1. C32H22Br2O2 [#2]: TASK (remark: doubtful) average electron effective mass 3.72 m_e
2. MnPd4Au [P-1]: MACE-MPA-0 (machine-learned potential) average volume per atom 16 Å³ per atom
3. C18H16N2O4 [#2], under 1.5 GPa pressure: PET-OMat-S+D3(BJ) (machine-learned potential) average volume per atom 9 Å³ per atom [measured: C18H16N2O4 (P-1) at ambient pressure: volume = 9.92 Å³/atom (293 K, diffraction)]
4. Ru4ZrTi3 [#12]: HSEsol mean density of states in a window of roughly ±0.4 eV centred on EF 0.184 states/eV per atom
5. Zn4Li3Mn [#123]: MACE-MPA-0 (machine-learned potential) lowest zone-centre optic mode frequency (negative when imaginary) 53.94 cm⁻¹
6. rutile SnO2 [P42/mnm]: HSE12s calculated minimum direct band gap 3.349 eV [measured: band gap = 3.6 eV (300 K, optical)]
7. In3Co2Ni6Pd [#156]: PET-OMat-S (machine-learned potential) average volume per atom 14 Å³ per atom
8. CsSnBr3 [P4/mbm], +3% biaxial strain in the (001) plane: DFT (PBEsol) average volume per atom 40 Å³ per atom
9. D0a Pt3Nb: DFT (PBEsol) enthalpy of formation -0.7 eV/atom
10. C6H2B2Cl2O4 [#2], under 2 GPa pressure: rVV10 (remark: without LO-TO splitting) highest optical phonon frequency at Γ 3194 cm⁻¹
11. Ta2NaAgO6 [#38]: DFT (PBEsol) (remark: doubtful) harmonic mean of the directional hole effective masses 1.682 m_e
12. GeBr4 [I-42m], at 6 GPa: DFT-LDA average electron effective mass 0.53 m_e
13. BeP2 [#14], +1% biaxial strain in (010), no Poisson relaxation: DSH calculated band gap 1.9 eV
14. BaVO3 [Pm-3m], +3% uniaxial strain along [111]: DFT (PBEsol) average volume per atom 12 Å³ per atom
15. NbAg2LiSe4 [#111]: AM05 stiffness matrix element C13 5.83 GPa, stiffness matrix element C33 28.43 GPa, stiffness matrix element C44 4.38 GPa, Voigt-Reuss-Hill Poisson ratio ν_VRH 0.295
16. Cu2ZnVS4 [I-4]: DFT (PBEsol) net magnetization 0.1 μB per atom
17. Al7Ti3 [#12], -1.2% (001) biaxial strain: EAM (force field) average volume per atom 16 Å³ per atom
18. PdKCsSi2 [#187]: DFT (r2SCAN) lowest zone-centre optic mode frequency (negative when imaginary) 26.49 cm⁻¹
19. Sc3InN4 [#160], +2.4% (0001) biaxial strain: DFT (r2SCAN) average electron effective mass 0.30 m_e
20. Li2SiO3 [#36], uniaxial strain ∥ [010]: +1.2%: rigid-ion Morse (force field) average volume per atom 10 Å³ per atom [measured: unstrained Li2SiO3 (Cmc21): volume = 9.83 Å³/atom (298 K, diffraction)]
21. Al2AuSrGe [#107], under 1 GPa pressure: DFT (r2SCAN) ΔV/V -1.262 %
22. MgB2S4 [I4/m]: DFT (PBEsol) stiffness matrix element C13 9.16 GPa, stiffness matrix element C33 175.8 GPa, stiffness matrix element C44 15.81 GPa, Voigt-Reuss-Hill Poisson ratio ν_VRH 0.228, longitudinal wave velocity of the polycrystalline aggregate 5.578 km s⁻¹, speed of sound (shear waves, polycrystal) 3.312 km s⁻¹
23. Sn2InNi4Sb [#25]: PET-OMat-S (machine-learned potential) (remark: without LO-TO splitting) highest optical phonon frequency at Γ 218 cm⁻¹
24. VHfS3Te [#156]: hybrid DFT (HSE06) (remark: doubtful: the k-mesh, or the interpolation on it, may be too coarse) net magnetization 0.2 μB per atom
25. GdHgGa [P63/mmc]: vdW-DF2 calculated band gap 0.0 eV
26. HgCoF2 [#166], ferromagnetic alignment: DFT (PBEsol) maximum local spin moment 2.501 μB
27. Cu6TiY [#25]: DFT-LDA mean density of states in a window of roughly ±0.2 eV centred on EF 0.643 states/eV per atom
28. W5Ta4 [#164]: EAM (force field) average volume per atom 17 Å³ per atom
29. WV2SnS8 [P2/m]: r2SCAN+D3(BJ) (remark: doubtful) enthalpy of formation -0.8 eV/atom
30. RuLiSi2O6 [#146]: hybrid DFT (HSE06) maximum local spin moment 0.697 μB
31. Co8WTiTa2 [#115]: DFT (PBEsol) (remark: doubtful: two programs disagree under PBEsol) reflectance at 589 nm 62.53 %, extinction coefficient k at 589 nm 3.922, extinction coefficient k at 193 nm 2.521
32. Al2Mg4Y3 [#12]: DFT (r2SCAN) ⟨d⟩ from the Mg site to its 3 NNs 2.884 Å